First-principles data

When Hg2SSe2Zn (Imm2) is calculated with HISS+SOC, the calculated VBM–CBM gap is 0.95 eV.
We ran rVV10 on Bi4S3Sb2 (P-3m1) (remark: without LO-TO splitting) and found that its highest-frequency Γ mode without LO–TO splitting is 207 1/cm.
We ran PET-OMAD-S (machine-learned potential) on WMoSiGe3 (Cm) and found that its lowest optical phonon frequency at Γ (imaginary shown as negative) is 134.5 1/cm.
When Ba2CuIr (R3m) is calculated with r²SCAN, the enthalpy of formation is -0.19 eV per atom.
When PdCu2In (P4/mmm) is calculated with MACE-MPA-0 (machine-learned potential), the enthalpy of formation is -0.20 eV per atom.
When Cl4HgPbTl2 (C2/m) (-3% (100) biaxial strain) is calculated with HSE06, the calculated min. direct gap is 3.103 eV.
When SrMg2AuGa (I4mm) is calculated with LDA (remark: doubtful: it includes the strain energy of another functional's geometry), the enthalpy of formation is -0.49 eV per atom.
When Sr3Ca3CoCu2Al3 (Cm) (at 0.5 GPa) is calculated with PET-OMat-S (machine-learned potential) (remark: without LO-TO splitting), the highest-frequency Γ mode without LO–TO splitting is 307 1/cm.
When ordered ZnS0.5Se0.5 (P-4m2) (at a pressure of 4.5 GPa) is calculated with LDA, the lowest optical phonon frequency at Γ (imaginary shown as negative) is 57.78 1/cm.
When AuNa (Fm-3m) is calculated with HSE06, the average volume per atom is 27.5 Å^3/atom.
When YVCu2Te4 (P2/m) is calculated with AM05 (remark: doubtful: it includes the strain energy of another functional's geometry), the enthalpy of formation is -0.43 eV per atom.
When GeRu6Si3Zn2 (I4mm) is calculated with PBEsol, the enthalpy of formation is -0.43 eV per atom.
When Ag3FSe (R3) (at the lattice parameters of Ag3SF) is calculated with r2SCAN+D3(BJ), the calculated min. direct gap is 1.112 eV.
When TaW5 (Cmmm) (-1.2% uniaxial deformation along [001]) is calculated with EAM (force field), the lowest optical phonon frequency at Γ (imaginary shown as negative) is 123.4 1/cm.
We ran PBEsol on AsCd2P3Si2 (C2) and found that its lowest optical phonon frequency at Γ (imaginary shown as negative) is 57.79 1/cm.
When 2H-SZn ([0001]–[11-20] shear strain: +4.5%) is calculated with HSE06, the calculated min. direct gap is 3.232 eV. Measurements on unstrained SZn (2H, P63mc) find a band gap of 3.91 eV (2 K, gap at Gamma).
We ran r2SCAN+D3(BJ)-ATM on wurtzite GaP (P63mc) (+1.5% biaxial (10-10) strain at constant perpendicular cell length) and found that its calculated min. direct gap is 1.704 eV. When GaP (P63mc) is measured, the band gap is 2.19 eV (nanostructure, film, 10 K, photoluminescence excitation).
We ran PBEsol on O6PbSc2Ti (R3) (+1.2% (0001) biaxial strain) (remark: without LO-TO splitting) and found that its highest-frequency Γ mode without LO–TO splitting is 660 1/cm.
When CHf2O (P4/nmm) is calculated with PBEsol, the C44 is 39.49 GPa.
We ran r²SCAN on AlGeMn2 (I4mm) and found that its lattice constant a is 2.743 Å, its cell parameter along the c axis is 14.15 Å, its volumetric mass density is 6.535 g/cc and its average distance from each atom to its closest neighbor is 2.428 Å.
We ran MS2 on Hf2N (I41/amd) (at the lattice parameters of Ti2N) and found that its electronic DOS in a window of about ±0.2 eV centered on the Fermi energy is 0.385 states/eV per atom.
We ran WC on CuLaP (P63/mmc) and found that its average volume per atom is 19.4 Å^3/atom.
We ran SG4 on ordered Cs0.5Rb0.5Br2 (C2/m) and found that its enthalpy of formation is -1.29 eV per atom.
We ran PET-MAD-S 1.6 (machine-learned potential) on AlMo3NbTi (Amm2) and found that its average volume per atom is 15.9 Å^3/atom.
When Be3Cd2S2Te3 (R3m) is calculated with PET-OMAD-S+D3(BJ) (machine-learned potential), the C44 is 20.62 GPa, the Poisson's ratio νH in the Hill approximation is 0.330, the longitudinal wave speed cL in a polycrystal is 4.178 km/s, the polycrystalline shear wave velocity is 2.103 km/s and the Debye temperature derived from elastic moduli is 249.5 K.
When Ca3AsIBr2 (P4/mmm) is calculated with MS2, the average volume per atom is 31.5 Å^3/atom.
When ordered Sc0.75In0.25N (Pmmm) (+2.4% (010) biaxial strain) is calculated with PBEsol, the total energy per atom referenced to zero strain is 15.09 meV per atom and the direction-averaged in-plane stress σip (positive for tension) is 8.320 GPa.
We ran PBEsol on Al4Co6NbTa (I4/mmm) (-0.75% (001) biaxial strain) and found that its electronic DOS in a window of about ±0.4 eV centered on the Fermi energy is 0.563 states/eV per atom, its total energy per atom referenced to zero strain is 1.520 meV per atom and its direction-averaged in-plane stress σip (positive for tension) is -2.745 GPa.
When BInSb2 (P-4m2) (+1% uniaxial deformation along [100]) is calculated with r2SCAN+D4, the average volume per atom is 25.7 Å^3/atom.
When HfS6Sn2 (R-3) is calculated with vdW-DF3-opt2, the lowest optical phonon frequency at Γ (imaginary shown as negative) is 13.64 1/cm.
We ran PBEsol on PbZn3Se2Te2 (Cm) and found that its enthalpy of formation is -0.39 eV per atom.
When Al2SrTe4 (P4/nbm) (-3% (110) biaxial strain) is calculated with PBEsol, the average volume per atom is 30.6 Å^3/atom.